Computed values

At the DFT-PBEsol level, Ba2SnZrO6 (space group P4/mmm) shows a B0 of 157 GPa. According to SevenNet-0 (machine-learned potential), Ce2YO3 (space group P-3m1) has a B0 of 167 GPa. According to EAM (force field), cubic NiMo (space group Pm-3m) (remark: doubtful: the cell is unstable against strain in DFT) has a B0 of 186 GPa. According to RPBE, ScAlO3 (space group R3c) has a B0 of 169 GPa. In the lab, ScAlO3 (orthorhombic perovskite, Pnma) shows a bulk modulus of 232 GPa (298 K). At the PET-OMat-S (machine-learned potential) level, tetragonal RuCuAl4 (space group I422) shows a B0 of 76 GPa. At the PBEsol+D3 level, rhombohedral Cd3ZnS3Se (space group R3m) shows a B0 of 77 GPa. According to DFT-PBE, zinc-blende gallium antimonide (space group F-43m) has a B0 of 45 GPa. Experiment gives GaSb (F-43m) a bulk modulus of 56.1 GPa (4-coordinated). According to PET-MAD-S 1.6 (machine-learned potential), tetragonal SrCaAsBr (space group P4/mmm) has a B0 of 40 GPa. At the EAM (force field) level, orthorhombic PdPt2Ni (space group Pmmm) shows a B0 of 248 GPa. At the PET-OMat-S (machine-learned potential) level, VTaC2 (space group P4/mmm) shows a B0 of 299 GPa. According to PET-OMat-S (machine-learned potential), rock-salt germanium monotelluride has a B0 of 36 GPa. Measurements on GeTe (R3m) find a bulk modulus of 36.7 GPa (resonant ultrasound spectroscopy at room temperature). According to PET-MAD-S 1.6 (machine-learned potential), rhombohedral Mg2Zn3S4Se (space group R3m) has a B0 of 65 GPa.